[HSE06 hybrid DFT] triclinic F4MnZn in P-1 (remark: not the ground state): volume = 12.3 Å³/atom
[SCAN] orthorhombic Pb3Se4Sn in Cmmm: volume = 28.6 Å³/atom
[r2SCAN meta-GGA] monoclinic HgPbTe2 in C2/m: volume = 31.6 Å³/atom
[rVV10] orthorhombic CH4N2Te in Pnma: volume = 13.7 Å³/atom
[DFT (PBEsol)] cubic I6MnNa2 in Fm-3m: volume = 35.3 Å³/atom
[r2SCAN+D3(BJ)] orthorhombic GeHgSe4Sr in Ama2: volume = 27.8 Å³/atom; vs expt.: volume = 27.61 Å³/atom (293 K, diffraction)
[DFT (PBEsol)] monoclinic AgAsSn in C2: volume = 23.6 Å³/atom
[N12] hexagonal BrHPbSe in P63mc: volume = 29.0 Å³/atom
[BLYP+D3] orthorhombic AsCaNSr2 in Imma: volume = 24.9 Å³/atom
[r2SCAN+D3(BJ)] triclinic C14H12N2Se4 in P-1: volume = 10.9 Å³/atom
[r2SCAN meta-GGA] hexagonal In5PdY3 in P-62m, uniaxially strained by -1.5% along [1-100]: volume = 23.9 Å³/atom
[HSE06 hybrid DFT] wolframite-type GaO4Ta, (001) in-plane biaxial strain of +1%: volume = 10.7 Å³/atom
[rVV10] KSbSeTe in R3m: volume = 33.3 Å³/atom
[PET-OMat-S (machine-learned potential)] Zr8Ir5RhCo2 in Cm: volume = 18.0 Å³/atom
[GAM] orthorhombic CMo2 in Pnma: volume = 12.2 Å³/atom
[MACE-MPA-0 (machine-learned potential)] hexagonal CrPTi in P-62m: volume = 12.8 Å³/atom; vs expt.: volume = 12.96 Å³/atom (diffraction)
[DFT-LDA] tetragonal Ag6GaZn in P4/mmm: volume = 15.7 Å³/atom
[MACE-MPA-0 (machine-learned potential)] tetragonal GaNi9Sc2 in P4/mmm: volume = 12.4 Å³/atom
[DFT-LDA] rhombohedral Al5W in R32: volume = 14.9 Å³/atom
[DFT (PBEsol)] orthorhombic B4CoCr4Ni in Pmmm, (100) in-plane biaxial strain of -1%: volume = 8.5 Å³/atom
[DFT (PBEsol)] orthorhombic Fe11MnPd2Pt2 in Amm2, (100) in-plane biaxial strain of -2.4%: volume = 12.3 Å³/atom
[DFT (PBEsol)] cubic Ag2AlF6Na in Fm-3m, under 4.5 GPa: volume = 11.8 Å³/atom
[r2SCAN+D3(BJ)] Sn3ZrS4Se4 in P2/m: volume = 24.6 Å³/atom
[DFT (PBEsol)] tetragonal ordered YHf1.5Zr0.5Rh3 in I4mm: volume = 18.0 Å³/atom